Computed values

MgTe [Fm-3m], at 1 GPa; G0W0+BSE; refractive index at λ = 589 nm from the Bethe–Salpeter equation: 3.111
ZrSn₂S₄Se₂ [P3m1, trigonal], +3% [112̄0] uniaxial strain, lateral dimensions fixed; HSE06+D3(BJ) (remark: without LO-TO splitting); highest phonon wavenumber at q = 0 (without LO–TO splitting): 355 cm-1
PtPd [I41/amd]; LAK; V/N: 16.1 Å^3/atom
BeCu₂PbSe₄ [I4̄2m, tetragonal], in the BeCu₂GeSe₄ lattice; MS-PBEl; DOS near E_F (about ±0.2 eV): 0.262 states/eV per atom
Ca4Mg2SbAsBi2 [Cm]; r2SCAN meta-GGA (remark: without LO-TO splitting); highest phonon wavenumber at q = 0 (without LO–TO splitting): 272 cm-1
Be₂CdZn₃Se₆ [P3m1, trigonal]; PET-OMat-S (machine-learned potential); VRH shear modulus G: 28.27 GPa; Hill-averaged Young's modulus: 72.92 GPa; stiffness matrix element C11: 91.99 GPa; stiffness matrix element C12: 40.34 GPa; stiffness matrix element C13: 32.81 GPa; stiffness matrix element C33: 127.5 GPa
ZrNi₆Al [P4/mmm, tetragonal], at 16 GPa; DFT (PBEsol); V/N: 11.0 Å^3/atom
CdSnPAs [R3m, rhombohedral]; DFT (PBEsol) (remark: without LO-TO splitting); highest phonon wavenumber at q = 0 (without LO–TO splitting): 316 cm-1
MgLu₃O [Pm3̄m, cubic]; HSE06 hybrid DFT; compression modulus: 75 GPa
AlPOTe₂Se [P1, triclinic]; PBEsol+D3(BJ); m_h* (harmonic average over directions): 1.167 m₀
TiVGe₂Si₂ [F222, orthorhombic], in the TiNbGe₂Si₂ lattice; LDA (VWN); DOS near E_F (about ±0.2 eV): 0.423 states/eV per atom
α-PbO2-type germanium dioxide, (001) biaxial strain, ε = +0.75%; PET-MAD-S 1.6+D3(BJ) (machine-learned potential); V/N: 9.2 Å^3/atom [lab value: unstrained GeO2 (P42/mnm): volume = 9.26 Å³/atom (diffraction)]
cubic indium oxide, (001) biaxial strain, ε = +1.2%; DFT (PBEsol); V/N: 13.3 Å^3/atom [lab value: unstrained In2O3 (Ia-3): volume = 12.94 Å³/atom (diffraction)]
Mg2Cd5STe6 [R3m], +1.2% biaxial strain in the (0001) plane; B3LYP+SOC; theoretical minimum direct band gap: 1.123 eV; strain energy per atom: 2.138 meV per atom; average in-plane stress (tensile positive): 0.806 GPa
Nb₆CN₅ [P6̄m2, hexagonal]; vdW-DF-cx (remark: doubtful: it includes the strain energy of another functional's geometry); formation energy: -1.38 eV/atom
CsLiCdTeSe [C222₁, orthorhombic]; AM05; formation energy: -0.94 eV/atom
MgIn₂SnAs₄ [I4̄2m, tetragonal], (001) biaxial strain, ε = +0.5%; r2SCAN meta-GGA; V/N: 28.2 Å^3/atom
Ir₅Pt₃ [P4/mmm, tetragonal], in the Ir₅Rh₃ lattice; DFT (PBEsol) (remark: without LO-TO splitting); highest phonon wavenumber at q = 0 (without LO–TO splitting): 222 cm-1
Ba3Zr2PbO9 [P-3m1]; vdW-DF-cx; electron band mass: 0.66 m₀
Ag₂Al₂SeS₃ [C2, monoclinic]; SevenNet-0+D3(BJ) (machine-learned potential); VRH shear modulus G: 15.39 GPa; Hill-averaged Young's modulus: 42.48 GPa; max. Γ phonon freq. (computed cell): 404.7 cm-1; polycrystalline Poisson's ratio ν (Hill average): 0.380; polycrystalline P-wave velocity: 4.320 km/s; aggregate shear-wave velocity V_S: 1.899 km/s
Ba₂Rh₂Zn [Immm, orthorhombic]; WC; DOS near E_F (about ±0.2 eV): 0.392 states/eV per atom
Ni₃Ga [Pm3̄m, cubic]; MACE-MPA-0 (machine-learned potential); min. optical phonon freq. at Γ (imag. as negative): 158.1 cm-1
Sn₅CdSe₆ [C2/m, monoclinic]; DFT (PBEsol); formation energy: -0.44 eV/atom
Pt₂CuAl [P4mm, tetragonal]; BLYP; V/N: 15.5 Å^3/atom
TiHg [Pmma, orthorhombic]; HSE06 hybrid DFT (remark: without LO-TO splitting); highest phonon wavenumber at q = 0 (without LO–TO splitting): 234 cm-1
Ga₂Se₃ (gallium(III) selenide) [Pnma, orthorhombic]; r2SCAN+rVV10; V/N: 25.9 Å^3/atom [lab value: Ga2Se3 (Cc): volume = 24.56 Å³/atom (diffraction)]
Pd₇Al [Fm3̄m, cubic]; GFN1-xTB (tight binding) (remark: without LO-TO splitting); highest phonon wavenumber at q = 0 (without LO–TO splitting): 212 cm-1
Au3Ag3Sn2 [P-6m2]; r2SCAN+rVV10; formation energy: -0.02 eV/atom
InGaAl₃P₅ [Imm2, orthorhombic]; r2SCAN meta-GGA; static ε_r: 10.5
CsNaSe [P6̄m2, hexagonal], in the CsNaS lattice; DD-RSH-CAM; theoretical minimum direct band gap: 3.610 eV
NiGa₂Se₄ [I4̄, tetragonal]; DFT-LDA; DOS near E_F (about ±0.2 eV): 0.689 states/eV per atom; spin polarization near E_F: -25.15 %; largest atomic spin magnetic moment: 0.734 μB
Hf₂AlN₃ [Immm, orthorhombic]; PET-OMat-S (machine-learned potential) (remark: without LO-TO splitting); highest phonon wavenumber at q = 0 (without LO–TO splitting): 644 cm-1